formula; symmetry; case; theory; remark; result; experiment
rhombohedral PtY2Te; R-3m; (11-20) surface plane, film 8.2 angstroms in thickness; HSE06; -; electronic density of states near the Fermi level (within about 0.2 eV) 0.376 states/eV per atom; -
tetragonal Pd6NbCa; P4/mmm; Mg on the Ca site, substitution level 1/4; BEEF-vdW; -; ΔE_sub 0.17 eV; -
tetragonal Zn2AuBaSi; I4mm; -; PET-OMat-S (machine-learned potential); -; "elastic stiffness coefficient c44 31.84 GPa; Poisson's ratio (Hill) 0.309; isotropic aggregate VP 3.507 km/s; transverse sound velocity vt of the polycrystalline aggregate 1.842 km/s; θD from elastic constants 218.7 K"; -
HfAs; R3m; Zr substituting for Hf (site 2 of 2), 1 in 14; r2SCAN+SOC; doubtful: it includes the strain energy of another functional's geometry; ΔE_sub -0.45 eV; -
trigonal NbTa2HfN4; P3m1; neutral Ta monovacancy (site 2 of 2), supercell size: 32 atoms, reference: pure elements; MS-PBEl; doubtful: it includes the strain energy of another functional's geometry; formation enthalpy 1.86 eV; -
monoclinic AlCuAg2; P2/m; -; r2SCAN; -; "lattice parameter a 4.719 Å; cell length b 2.867 Å; lattice constant c 4.763 Å"; -
tetragonal Ni2PtRu; I-4m2; (100) surface plane, film 7.3 angstroms in thickness; HISS; -; calculated band gap 0.00 eV; -
Mg5VO6; C2/m; -; HSEsol; -; magnetic moment 0.25 μB per atom; -
tetragonal GeSe2; I-42d; neutral Se monovacancy, 30-atom simulation cell, Ge-rich chemical potentials; r2SCAN; -; formation enthalpy 1.03 eV; -
tetragonal HfSc3Mg2; P4/mmm; neutral Sc interstitial, cell size N_atoms = 24; SCAN; -; electronic density of states near the Fermi level (within about 0.4 eV) 1.042 states/eV per atom; -
tetragonal SnSrRb2Te4; I-42m; (100) surface plane, film 13.0 angstroms in thickness; EV93; -; electron affinity (EA) 3.40 eV; -
tetragonal Ir4Ru; I4/m; (100) surface plane, film 15.1 angstroms in thickness; HSE06; -; calculated band gap 0.00 eV; -
tetragonal Cr4Cd2SrBaO16; P-4m2; -; r2SCAN+rVV10; doubtful; hole effective mass (harmonic mean over directions) 2.190 m_e; -
delafossite CuScO2; R-3m; Cd on the Cu site, substitution level 1/7; DSH; doubtful: a missing or small moment may come from starting with too little spin, or none; "calculated widest band gap in the vicinity of the Fermi level 2.118 eV; total spin magnetic moment of the cell 0.000 μB; largest atomic spin magnetic moment 0.000 μB"; undoped CuScO2 (3-layer polytype, R-3m): optical gap 3.88 eV (powder, UV-vis absorption spectra)
rhombohedral ZnV2N; R-3m; neutral vanadium on the Zn site, cell size N_atoms = 28; WC; -; electronic density of states near the Fermi level (within about 0.4 eV) 0.624 states/eV per atom; -
trigonal Sn2Hf2S3Se5; P3m1; neutral Hf interstitial, supercell size: 36 atoms, reference: pure elements; rVV10; -; formation enthalpy -2.77 eV; -